First-principles data

r²SCAN predicts that antiperovskite Co₃ZnC has a cell volume per atom of 10.3 Å³/atom.
r2SCAN+rVV10 gives Ba6 Cd2 Li2 S9 [P-3m1] a cell volume per atom of 28.1 Å³/atom.
r2SCAN+rVV10 gives As2 Au1 Cs1 Rb4 [R-3m] a cell volume per atom of 35.4 Å³/atom.
r²SCAN gives Mo1 P4 Si2 [P6₃/mmc] a magnetization M of 0.00 Bohr magnetons per atom.
r2SCAN+U gives zircon-type SmCrO₄ a cell volume per atom of 13.9 Å³/atom. In experiments on it, the volume is 13.92 Å³/atom (diffraction).
r2SCANh predicts that Cs2 Na1 Sb1 [P6₃/mmc] has a cell volume per atom of 45.8 Å³/atom.
r²SCAN predicts that Be2 Pd1 Ti1 [P6₃/mmc] has a calculated bandgap energy of 0.00 eV.
r2SCAN+rVV10 gives Pb1 S2 Ta2 [P-3m1] a crystal density of 10.09 g/cc, a cohesive energy (E_coh) of 5.92 eV per atom and a density of states at the Fermi level of 0.572 per eV per atom.
GGA-PBE predicts that Au1 Sb1 Sr2 [Fm-3m] has a cell volume per atom of 31.0 Å³/atom.
r²SCAN predicts that Cd1 F3 Tl1 [R3m] has a crystal density of 7.21 g/cc, a ΔE vs. competing phases of 5 meV/atom and a cohesive energy (E_coh) of 3.41 eV per atom. Measurements on Cd1 F3 Tl1 (perovskite (cubic), Pm-3m) find a density of 7.309 g/cm³ (298 K, X-ray).
HSE gives ScSb3F12 [Cm] a calculated smallest direct gap of 6.27 eV.
r2SCAN+U+rVV10 predicts that MnTiI2Cl2 [C2/c] has an E_form of -1.33 eV per atom.
r2SCAN+U predicts that CrTiO4 [I41md] has a crystal density of 4.55 g/cc, a ΔE vs. competing phases of 52 meV/atom and a density of states at the Fermi level of 0.04 per eV per atom.
GGA-PBE predicts that antiperovskite Ca₃SbN has a cell volume per atom of 23.1 Å³/atom. Measurements on it find a volume of 22.87 Å³/atom (diffraction).
HSE gives RbEuBi [P4/nmm] a calculated smallest direct gap of 1.27 eV.
r2SCAN+rVV10 gives Nb12 Re5 S2 [I4/mmm] a cell volume per atom of 16.6 Å³/atom.